First-principles data

4H-Ag(0001) slab in P63/mmc, 4.7 Å thick film
functional: WC
remark: doubtful: the k-mesh, or the interpolation on it, may be too coarse
work function: 4.57 eV
measured: Ag (Fm-3m): work function = 4.26 eV (pure bulk)

Fe(111) slab in Fm-3m, 15.7 Å thick film
functional: PBEsol
remark: doubtful
work function: 5.33 eV
measured: Fe (Im-3m): work function = 4.81 eV ((111) face)

AlB2-type ScB2 in P6/mmm, (11-20) surface, 4.7 Å film
functional: PBEsol
work function: 4.05 eV
measured: work function = 5 eV (single crystal, (11-20) face, synchrotron X-ray photoemission)

body-centered cubic Mo(110) slab, 8.9 Å thick film
functional: LDA
work function: 5.19 eV
measured: work function = 4.95 eV ((110) face)

CuSe in P4/nmm, nanosheet, 2 ML
functional: revPBE+D3(BJ)
work function: 5.31 eV

Sn2La(100) slab in Cmmm, 6.8 Å thick film
functional: revPBE
work function: 3.28 eV

cubic SrSi2(001) slab, 9.8 Å thick film
functional: PBE
work function: 3.58 eV

Al2Ba3Si2(100) slab in Immm, 4.3 Å thick film
functional: PBE
work function: 2.40 eV

Sn8PtPd(100) slab in C222, 12.9 Å thick film
functional: r²SCAN
work function: 4.33 eV

GaTh2(100) slab in I4/mcm, 11.2 Å thick film
functional: r²SCAN
work function: 2.80 eV

1H-AlCaSi(11-20) slab, 10.5 Å thick film
functional: PBEsol
work function: 4.12 eV

Pt2Mo-type VNi2 in Immm, (001) surface, 11.1 Å film
functional: PBEsol
work function: 4.48 eV

YCI, point defect N(C) in a sheet, x_N = 25%
functional: LDA
remark: doubtful
work function: 4.49 eV

MoHfP(10-10) slab in P-62m, 6.0 Å thick film
functional: PBEsol
work function: 3.74 eV

TaYC2(10-10) slab in R-3m, 5.6 Å thick film
functional: r²SCAN
work function: 3.88 eV

InHf2C MAX phase(10-10) slab, 14.4 Å thick film
functional: PBE
work function: 3.67 eV

TiNbMo2 in Imm2, (010) surface, 8.9 Å film
functional: r²SCAN
work function: 4.47 eV

D022 VNi3 in I4/mmm, (100) surface, 5.2 Å film
functional: PBE
work function: 4.53 eV

NiPtSi2(100) slab in Pmn21, 8.8 Å thick film
functional: PBEsol
work function: 4.96 eV

SnHfS2Se2 in Pm, nanosheet, 2 ML
functional: LDA
remark: doubtful
work function: 6.08 eV

rhombohedral graphite (C) in R-3m, sheet, 4 layers
functional: r²SCAN
remark: doubtful
work function: 4.35 eV
measured: C (graphene monolayer, P63/mmc): work function = 4.4 eV (monolayer, UPS)

MoWSi4, (100)-oriented film, approximately 8 Å in thickness, {001}-oriented with respect to the parent tetragonal axes
functional: PBEsol
work function: 4.51 eV

NiPdCo, (11-20)-oriented film, thickness ~8 Å, In replacing the outermost Pd atoms
functional: PW91
work function: 3.97 eV

W4BO in I-4m2, (100) surface, 8.7 Å film
functional: RPBE
work function: 4.18 eV

ZrHfSi2(100) slab in Pmn21, 5.6 Å thick film
functional: PBEsol
work function: 3.84 eV

WV2C3(10-10) slab in P-62c, 8.5 Å thick film
functional: PBE
work function: 4.07 eV

NbZrC2(11-20) slab in R-3m, 4.9 Å thick film
functional: PBE
work function: 3.66 eV

Co2GeSi(100) slab in P21, 13.4 Å thick film
functional: LDA
work function: 4.57 eV

TiAl2 in I41/amd, (001) surface, 6.0 Å film
functional: PBEsol
work function: 4.32 eV

anti-Ruddlesden-Popper Ca4P2O(100) slab, 6.7 Å thick film
functional: PBE+D4
work function: 3.09 eV

In3GaSe3S, Pb substituting for In (next to 1 In, 1 S and 2 Se) in a sheet, 8.33% Pb
functional: PBEsol
work function: 4.85 eV

NbSe2 in P63/mmc, nanosheet, 4 ML
functional: r²SCAN
work function: 5.70 eV
measured: NbSe2 (P63/mmc): work function = 5.9 eV